Ti4SnO10 (P-1)
functional: r2SCANh
average volume per atom: 11 Å³ per atom

Sr3Zr4N7 (P2_1/m)
functional: r2SCAN
average volume per atom: 14 Å³ per atom

Fr2Mo2O7 (P-1)
functional: r2SCAN
average volume per atom: 23 Å³ per atom

Mg2Ga2Se5 (P-3m1)
functional: r2SCAN+rVV10
average volume per atom: 23 Å³ per atom

Al5SbSi2Te4 (C2/m)
functional: r2SCAN+D4
average volume per atom: 29 Å³ per atom

Ba35GdGe16O4 (Pm)
functional: r2SCANh
average volume per atom: 36 Å³ per atom

V2O5 (vanadia) (Pnma)
functional: r2SCAN+U+rVV10
average volume per atom: 14 Å³ per atom
lab value: V2O5 (Pmmn): volume 12.91 Å³/atom (diffraction)

Si9P4S12 (P-43m), nonmagnetic calculation
functional: HSE06
average volume per atom: 46 Å³ per atom

AlAs (aluminium arsenide) (P4_2/mnm)
functional: r2SCAN+rVV10
average volume per atom: 24 Å³ per atom
lab value: AlAs (F-43m): volume 22.67 Å³/atom (diffraction)

ordered GeTe0.5S0.5 (P2_1/c)
functional: r2SCAN+rVV10
average volume per atom: 25 Å³ per atom

NaNb9W4Se2 (P4/mmm)
functional: r2SCAN
average volume per atom: 18 Å³ per atom

V5Ni2Ru (P4/mmm)
functional: r2SCAN
average volume per atom: 13 Å³ per atom

Sr2BiGaS5 (Pnma)
functional: r2SCAN+rVV10
average volume per atom: 25 Å³ per atom

LaNi7Pt24 (Pm-3m)
functional: r2SCAN
average volume per atom: 15 Å³ per atom

NaAgSiS3 (C222_1)
functional: r2SCAN+rVV10
average volume per atom: 22 Å³ per atom

Ti9Au2C6Cl4 (P-31m)
functional: r2SCAN
average volume per atom: 14 Å³ per atom

MgZr2O5 (Cmcm)
functional: HSE06
average volume per atom: 13 Å³ per atom

TlAg3F6 (P2_1/c)
functional: r2SCAN+rVV10
average volume per atom: 15 Å³ per atom

YWO4 (P-1)
functional: r2SCAN
average volume per atom: 13 Å³ per atom

BaNb2MoO6 (Cmcm)
functional: r2SCAN
average volume per atom: 15 Å³ per atom

CuAl2Si4O12 (C2)
functional: r2SCAN+U+rVV10
average volume per atom: 11 Å³ per atom

HfN2 (hafnium dinitride) (I4/mcm)
functional: r2SCAN
average volume per atom: 10 Å³ per atom

Pd18P23S13 (P1)
functional: r2SCAN
average volume per atom: 18 Å³ per atom

InNbO3 (R3m)
functional: r2SCAN+rVV10
average volume per atom: 14 Å³ per atom